Computed values

GaBS3 in No. 167 was studied in r2SCAN meta-GGA, where its G equals 34 GPa and its modulus of elasticity in tension equals 90 GPa.

Within r2SCAN meta-GGA, SrNbWTe5 in No. 11 is found to have a ΔE_f of -0.68 eV per atom.

In the lab, MoS2 (R3m) shows a volume of 17.73 Å³/atom (diffraction). MoS2 in No. 122 was studied in r²SCAN+D4, where its volume equals 24.1 Å³/atom.

La2FeTiPN3 in No. 129 was studied in r2SCAN meta-GGA, where its magnetic moment per atom equals 0.00 Bohr magnetons per atom.